Q: What does AM05 give for tetragonal La₃Sn [I4/mmm, tetragonal]?
A: The formation energy per atom is -0.48 eV per atom.

Q: What does r2SCAN meta-GGA give for trigonal RbLiGeF₆ [P312, trigonal] (remark: without LO-TO splitting)?
A: The highest-frequency Γ mode without LO–TO splitting is 612 1/cm.

Q: What does DFT-LDA give for trigonal Hf₂SnS₂Se₄ [P3m1, trigonal] (remark: doubtful: the gap is so narrow that the bands may be inverted)?
A: The electron effective mass is 0.42 m0.

Q: What does SevenNet-l3i5 (machine-learned potential) give for rhombohedral InBSb₂ [R3m, rhombohedral]?
A: The Voigt–Reuss–Hill shear modulus is 7.95 GPa, the VRH-averaged elastic modulus E is 22.54 GPa, the c11 is 76.72 GPa, the c12 is 39.23 GPa, the c13 is 27.15 GPa and the c33 is 76.05 GPa.

Q: What does HSE06 hybrid DFT give for BePb2Sn3Te6 [C2/m]?
A: The theoretical minimum vertical band gap is 0.505 eV.

Q: What does GW (G0W0@HSE06) give for SiBr2Cl [C2/m]?
A: The theoretical band-gap energy is 7.30 eV.

Task: estimate the PET-OMat-S+D3(BJ) (machine-learned potential) result for rhombohedral ordered In₀.₆Al₀.₄P₀.₄As₀.₆ [R3m, rhombohedral] (-1% biaxial strain in the (0001) plane).
Answer: lowest optical-branch frequency at the BZ center (negative for an imaginary mode) 31.54 1/cm

Task: estimate the SevenNet-0 (machine-learned potential) result for rhombohedral Zr₂Ti₃Ir [R3̄m, rhombohedral] (remark: without LO-TO splitting).
Answer: highest-frequency Γ mode without LO–TO splitting 239 1/cm

Experiment gives BaCu2O2 (I41/amd) a volume of 16.48 Å³/atom (diffraction).
Q: What does PBEsol+U give for tetragonal BaCu₂O₂ [I4₁/amd, tetragonal]?
A: The V/N is 15.9 Å³ per atom.

Q: What does PET-OMat-S+D3(BJ) (machine-learned potential) give for monoclinic ordered LaAlSe₁.₅S₀.₅ [Cm, monoclinic]?
A: The incompressibility is 64 GPa.

Q: What does HSE06 hybrid DFT give for orthorhombic NaMg₃ZnPAs₂ [Pmm2, orthorhombic]?
A: The theoretical band-gap energy is 1.33 eV.

Q: What does HSE06 hybrid DFT give for orthorhombic Rb₄BiAsSb₄ [Fmm2, orthorhombic]?
A: The theoretical minimum vertical band gap is 0.569 eV and the hole effective mass m_h* harmonically averaged over directions is 0.394 m0.

Q: What does HSE06 hybrid DFT give for tetragonal NiPtAl₂ [P4/mmm, tetragonal] (+0.8% uniaxial strain along [001]) (remark: without LO-TO splitting)?
A: The highest-frequency Γ mode without LO–TO splitting is 340 1/cm.

Q: What does HSE06 hybrid DFT give for cubic VCo [Pm3̄m, cubic]?
A: The V/N is 12.3 Å³ per atom.

Q: What does GGA-PBEsol give for Ca2MgS3 [P-3m1]?
A: The V/N is 20.6 Å³ per atom.

Q: What does GGA-PBEsol give for tetragonal ordered W₀.₆₂₅Mo₀.₃₇₅ [P4/mmm, tetragonal]?
A: The V/N is 15.5 Å³ per atom.

Task: estimate the HSE06+D3(BJ) result for orthorhombic FeAs₂O [Pmc2₁, orthorhombic] (-3.6% uniaxial strain along [100], other dimensions held).
Answer: theoretical band-gap energy 1.71 eV

Q: What does PBEsol+SOC give for InB2P2Sb [P3m1]?
A: The density of states within about 0.2 eV of the Fermi energy is 0.136 states/eV per atom.

Task: estimate the HSE06 hybrid DFT result for cubic CuHg₃Al₈ [Pm3̄m, cubic] (remark: doubtful).
Answer: density of states within about 0.4 eV of the Fermi energy 0.216 states/eV per atom and excess enthalpy over a mechanical mixture of Fm3̄m HgAl₂ and Fm3̄m CuAl₂ -6.142 meV per atom

Q: What does PET-OMat-S (machine-learned potential) give for Si2N2O [Cmc21] (+1.12% shear strain between [001] and [100])?
A: The energy difference ΔE with respect to the unstrained lattice is 0.269 meV per atom and the shearing stress is 0.646 GPa.

Task: estimate the GGA-PBEsol result for Sr2HfSnO6 [C2/m] (on the lattice of Sr2TiSnO6).
Answer: theoretical minimum vertical band gap 4.775 eV

Q: What does r2SCAN meta-GGA give for hexagonal TiNbAl [P6₃/mmc, hexagonal]?
A: The formation energy per atom is -0.38 eV per atom.

Q: What does HSE06 hybrid DFT give for orthorhombic Bi₄O₄TeS [Cmmm, orthorhombic]?
A: The theoretical minimum vertical band gap is 1.825 eV.

Task: estimate the B3PW91 result for rhombohedral ordered Ba₀.₈Sr₀.₂Te [R3̄m, rhombohedral] (+2.4% uniaxial strain along [0001]).
Answer: theoretical band-gap energy 2.77 eV

Task: estimate the PET-OMat-S (machine-learned potential) result for tetragonal ZrRh₂Ag [P4/mmm, tetragonal] (remark: without LO-TO splitting).
Answer: highest-frequency Γ mode without LO–TO splitting 204 1/cm

Q: What does HSE06 hybrid DFT give for orthorhombic BeZnSe₂ [Pmn2₁, orthorhombic]?
A: The theoretical minimum vertical band gap is 3.405 eV.

Q: What does GGA-PBEsol give for tetragonal ScNi₂Si₂ [I4/mmm, tetragonal]?
A: The c33 is 252.0 GPa, the c44 is 80.26 GPa, the Poisson's ratio (Hill) is 0.317, the longitudinal wave velocity of the polycrystalline aggregate is 6.728 km/s, the aggregate shear-wave velocity V_S is 3.481 km/s and the θ_D^el is 486.3 K.

Measurements on unstrained Nb3Au2 (I4/mmm) find a volume of 17.34 Å³/atom (diffraction).
Q: What does MACE-MPA-0 (machine-learned potential) give for tetragonal Nb₃Au₂ [I4/mmm, tetragonal] (+2.4% biaxial strain in the (001) plane)?
A: The V/N is 18.3 Å³ per atom.

Task: estimate the WC result for hexagonal YRuAl [P6̄2m, hexagonal].
Answer: V/N 18.5 Å³ per atom

Q: What does HSE06+D3(BJ) give for trigonal Zr₃TeSe₅ [P31m, trigonal]?
A: The V/N is 24.7 Å³ per atom.

Q: What does PET-MAD-S 1.6 (machine-learned potential) give for orthorhombic Ca₃Ag₂Zn [Cmmm, orthorhombic]?
A: The Voigt–Reuss–Hill shear modulus is 20.18 GPa, the VRH-averaged elastic modulus E is 52.07 GPa, the Poisson's ratio (Hill) is 0.290, the longitudinal wave velocity of the polycrystalline aggregate is 3.900 km/s, the aggregate shear-wave velocity V_S is 2.120 km/s and the θ_D^el is 241.7 K.

Task: estimate the r2SCAN meta-GGA result for tetragonal CsLiZnSe₂ [I4̄m2, tetragonal].
Answer: V/N 26.0 Å³ per atom